Simulation summary

With r²SCAN+rVV10, we obtain for a neutral Se-on-Mo antisite defect (Se$_\text{Mo}$) in ordered W$_{0.5}$Mo$_{0.5}$Se$_2$ in Pmmn, orthorhombic (24-atom supercell, elemental reference states) (remark: doubtful: it includes the strain energy of another functional's geometry) a formation enthalpy of 5.57 eV. Calculations on Pd substituting for Ru in RuNiAl2 in P4/mmm (25% Pd) with revPBE yield a N(E) within ~0.4 eV of E$_F$ of 0.333 states/eV per atom. With PBE, we obtain for a Nb-for-W substitution (Nb$_\text{W}$) in ordered Hf$_{0.5}$Ti$_{0.5}$W$_2$ in F-43m, cubic (25% Nb substitution) a N(E) within ~0.4 eV of E$_F$ of 0.661 states/eV per atom. With PBEsol, we obtain for a (0001) surface slab of Co (cobalt metal) (~8 Å thick, outermost Co replaced by Fe) a N(E) within ~0.2 eV of E$_F$ of 1.259 states/eV per atom, a spin polarization around the Fermi energy of -50.62 % and a largest local spin magnetic moment μ$_{spin}$ of 2.387 μ_B. With PET-OMAD-S (machine-learned potential), we obtain for BiPbAg$_2$Li$_4$ in R3m, rhombohedral a lowest zone-centre optic mode frequency (negative when imaginary) of 34.43 cm-1. Calculations on a sheet of CaFCl in P3m1 (1 layer) with PBE+D3(BJ) yield a hole eff. mass (directional harmonic avg.) of 1.524 m_0. With PBE+D3(BJ), we obtain for the rock salt lithium fluoride (001) surface (film 13.7 angstroms in thickness) a surface formation energy of 0.68 J/m2. Experimentally, LiF (Fm-3m) has a surface energy of 0.34 J/m² (single crystal). Calculations on a two-dimensional crystal of beta-gallium monoselenide (layer count 1) with r²SCAN+D3(BJ) yield a conduction band minimum below the vacuum level of 3.49 eV. When GaSe (phase not stated) is measured, the electron affinity is 3.35 eV. Calculations on the (110) facet of galena (lead monosulfide) (film 10.4 angstroms in thickness) with PET-OMat-S (machine-learned potential) yield a surface formation energy of 0.47 J/m2. With LDA, we obtain for the (010) surface of CsInTe3 in P21/c (13.3 Å film) (remark: doubtful: it includes the strain energy of another functional's geometry) a surface formation energy of 0.16 J/m2. With PBEsol, we obtain for the KO$_3$Cl (100) surface in Pnma, orthorhombic (film 6.9 angstroms in thickness) a conduction band minimum below the vacuum level of 0.93 eV. With PBEsol, we obtain for beta-Y2Si2O7 in C2/m an a-axis length of 6.859 Å, a b of 8.961 Å, a c-axis length of 4.748 Å, a mass density of 4.023 g/cm³, an average distance from each atom to its closest neighbor of 1.752 Å and a lattice angle β of the conventional cell of 101.8 °. When it is measured, a = 6.9, b = 8.98, c = 4.72 Å (on the paper's own axes) and the density is 4.05 g/cm³ (keiviite, monoclinic, thortveitite group). With mBJ, we obtain for an In-for-Cd substitution (In$_\text{Cd}$) in CdCl$_2$ (cadmium dichloride) in P-4m2, tetragonal (on 1 of 8 sublattice sites) a total magnetization of the cell of 1 μ_B and a largest local spin magnetic moment μ$_{spin}$ of 0.495 μ_B. Calculations on the NiLaBN (001) surface in P4/nmm, tetragonal (film 7.5 angstroms in thickness) with PBEsol yield an E$_{vac}$ − E$_F$ of 2.21 eV. With PBEsol, we obtain for the BiTl$_2$SbSe$_4$ (010) surface in C2/m, monoclinic (film 4.2 angstroms in thickness) an ionisation energy of 4.86 eV. Calculations on Sb substituting for Mg in MgZnSe2 in P63mc (12.5% Sb) with HSE06 yield a calculated widest band gap in the vicinity of the Fermi level of 1.300 eV, a calculated energy gap between occupied and unoccupied states of 0.000 eV, a total magnetization of the cell of 0.999 μ_B and a largest local spin magnetic moment μ$_{spin}$ of 0.195 μ_B.